First-principles data

Q: What does PBE+D3(BJ) give for trigonal MoWS3Te in P3m1, No. 156 (under biaxial strain of +0.8% in the (0001) plane)?
A: The lattice constant a is 3.259 Å, the lattice parameter c is 25.02 Å, the D_calc is 7.269 g/cm3, the mean NN distance is 2.468 Å, the shortest center-to-vertex distance in the S coordination polyhedron is 2.405 Å and the distance from sulfur to the furthest atom in its first coordination sphere is 2.431 Å.

Task: estimate the DFT-PBEsol result for orthorhombic TiZrSr2O6 in Amm2, No. 38.
Answer: lattice constant a 7.941 Å, lattice parameter b 5.729 Å, lattice parameter c 5.792 Å, D_calc 5.171 g/cm3 and mean NN distance 2.063 Å

Q: What does PBE+U give for rhombohedral MnCs2I6O18 in R-3, No. 148?
A: The lattice constant a is 11.85 Å and the lattice parameter c is 11.91 Å.

Task: estimate the DFT-PBE result for HfTiSi2 in P21/m (-2.4% uniaxial strain along [100]).
Answer: lattice constant a 5.018 Å, lattice parameter b 3.730 Å, lattice parameter c 6.798 Å, D_calc 7.375 g/cm3, mean NN distance 2.522 Å and shortest center-to-vertex distance in the Ti coordination polyhedron 2.603 Å

Task: estimate the PBE+U result for monoclinic Pt2CoCa7O12 in C2, No. 5.
Answer: lattice constant a 9.217 Å, lattice parameter b 9.316 Å, lattice parameter c 6.570 Å and angle β between the conventional lattice vectors a and c 91.40 deg

Experiment gives WTe2 (Pmn21) a = 3.496, b = 6.282, c = 14.073 Å (orthorhombic Td, earlier experimental lattice parameter, on the paper's own axes) and a density of 9.43 g/cm³.
Task: estimate the r2SCAN+D3(BJ) result for Td-tungsten telluride.
Answer: lattice constant a 3.502 Å, lattice parameter b 6.272 Å, lattice parameter c 14.24 Å, D_calc 9.323 g/cm3, mean NN distance 2.743 Å and shortest center-to-vertex distance in the W coordination polyhedron 2.705 Å

Task: estimate the DFT-PBEsol result for tetragonal FeMnSr2O6 in P4/mmm, No. 123 (under biaxial strain of +0.75% in the (001) plane).
Answer: lattice constant a 3.822 Å, lattice parameter c 7.558 Å, D_calc 5.747 g/cm3, mean NN distance 2.055 Å, shortest center-to-vertex distance in the O coordination polyhedron 1.880 Å and distance from oxygen to the furthest atom in its first coordination sphere 1.911 Å

Task: estimate the DFT-PBE result for rhombohedral InScY2N4 in R3m, No. 160 (under biaxial strain of -1.2% in the (0001) plane).
Answer: lattice constant a 3.346 Å, lattice parameter c 32.81 Å, D_calc 6.163 g/cm3, mean NN distance 2.346 Å, shortest center-to-vertex distance in the Y coordination polyhedron 2.381 Å and distance from yttrium to the furthest atom in its first coordination sphere 2.422 Å

Task: estimate the DFT-r2SCAN result for orthorhombic TiZrSiGe in Pmm2, No. 25.
Answer: lattice constant a 3.818 Å, lattice parameter b 7.462 Å, lattice parameter c 4.819 Å, D_calc 5.800 g/cm3 and mean NN distance 2.635 Å

Task: estimate the PBE+D3(BJ) result for trigonal SnGeSSe3 in P3m1, No. 156.
Answer: lattice constant a 3.680 Å, lattice parameter c 11.81 Å, D_calc 5.517 g/cm3 and mean NN distance 2.613 Å

Q: What does rev-vdW-DF2 give for monoclinic GaB3N3As in Cm, No. 8 (at p = 4 GPa)?
A: The lattice constant a is 13.28 Å, the lattice parameter b is 2.835 Å, the lattice parameter c is 5.083 Å, the D_calc is 4.067 g/cm3, the mean NN distance is 1.565 Å and the shortest center-to-vertex distance in the N coordination polyhedron is 1.422 Å.

Task: estimate the rev-vdW-DF2 result for hexagonal ReTiS4 in P-6m2, No. 187 (at p = 2 GPa).
Answer: lattice constant a 3.255 Å, lattice parameter c 11.48 Å, D_calc 5.713 g/cm3, mean NN distance 2.406 Å and mean distance d_avg of the 6 nearest atoms from the Ti site 2.414 Å

Task: estimate the DFT-PBEsol result for rhombohedral KCsF2 in R-3m, No. 166 (at p = 2 GPa).
Answer: lattice constant a 3.888 Å, lattice parameter c 19.33 Å, D_calc 4.135 g/cm3, mean NN distance 2.710 Å and mean distance d_avg of the 6 nearest atoms from the F site 2.767 Å

Q: What does DFT-PBE give for tetragonal CuGdSb2 in P4/nmm, No. 129?
A: The lattice constant a is 4.334 Å, the lattice parameter c is 9.947 Å, the D_calc is 8.254 g/cm3, the mean NN distance is 2.905 Å, the shortest center-to-vertex distance in the Gd coordination polyhedron is 3.193 Å and the distance from gadolinium to the furthest atom in its first coordination sphere is 3.306 Å.

Task: estimate the DFT-PBEsol result for orthorhombic NbSi4C5 in Imm2, No. 44.
Answer: lattice constant a 3.105 Å, lattice parameter b 15.99 Å, lattice parameter c 4.435 Å, D_calc 4.002 g/cm3 and mean NN distance 1.900 Å

Experiment gives SrIr2 (Fd-3m) a = 7.7 Å (C15).
Q: What does DFT-PBEsol give for SrIr2 in Fd-3m?
A: The lattice constant a is 7.648 Å, the D_calc is 14.02 g/cm3, the mean NN distance is 2.859 Å, the shortest center-to-vertex distance in the Sr coordination polyhedron is 3.171 Å and the distance from strontium to the furthest atom in its first coordination sphere is 3.312 Å.